YCo5 (space group P6/mmm, no. 191), +1.5% uniaxial strain along [11-20] by PET-OMat-S (machine-learned potential) => volume 13.8 Å³ per atom [expt.: unstrained YCo5 (P6/mmm): volume = 13.88 Å³/atom (diffraction)]